DFT results

Within DFT (r2SCAN), the Al₂InN₃(010) surface (Imm2) (14.6 Å slab) is found to have an electron affinity of 4.07 eV.
the K₃Sb₂(110) surface (C2/c) (6.4 Å slab) was studied in hybrid DFT (HSE06), where its electron affinity equals 1.33 eV.
Within HISS, the Ga₂O₃(100) surface (Pbcn) (3.7 Å slab) is found to have an electron affinity of 3.77 eV. Experimentally, Ga2O3 (C2/m) has an electron affinity of 4 eV (single crystal, (100) face, photoemission spectroscopy).
the ScRbO₂(110) surface (I4̄2d) (10.5 Å slab) was studied in HISS, where its electron affinity equals 1.13 eV.
Within rev-vdW-DF2, a sheet of LiSnBr3 (Cmc21) (2 layers) is found to have an electron affinity of 3.94 eV.
Within r2SCAN+D3(BJ), the Cu₂SrSe₂(112̄0) surface (P3̄m1) (10.3 Å slab) is found to have an electron affinity of 2.50 eV.
The (100) surface of Mg2MnSe3 (Imm2) (4.2 Å film) was studied in HSE12 (remark: not the ground state), where its electron affinity equals 3.02 eV.
the HgGeS(112̄0) surface (P3m1) (8.9 Å slab) was studied in hybrid DFT (HSE06), where its electron affinity equals 4.27 eV.
The (010) surface of LaTaN2O (P21/m) (3.9 Å film) was studied in TM, where its electron affinity equals 1.65 eV.
The (001) surface of BiInS3 (Pnma) (13.0 Å film) was studied in r2SCAN+SOC, where its electron affinity equals 4.54 eV.
A titanium-for-iodine substitution (site 2 of 2) in a sheet of InLiI<sub>4</sub>O<sub>12</sub> (substituted fraction x = 1/8) was studied in HISS (remark: doubtful), where its electron affinity equals 4.29 eV.
Within PBEsol+D3, the (11-20) surface of RbMgSbBr6 (P312) (14.1 Å film) is found to have an electron affinity of 3.85 eV.
The (110) surface of NaCuC2 (P4/mmm) (10.5 Å film) was studied in r2SCAN+rVV10, where its electron affinity equals 3.81 eV.
Within hybrid DFT (HSE06), the AgMgCl₃(112̄0) surface (R3̄) (13.0 Å slab) is found to have an electron affinity of 3.54 eV.
the HgMgSe₂(100) surface (Pna2₁) (14.8 Å slab) was studied in DFT (LDA), where its electron affinity equals 4.88 eV.
Within r2SCAN+D3(BJ), a sheet of TiSn3S2Se6 (Cm) (2 layers) (remark: doubtful) is found to have an electron affinity of 5.89 eV.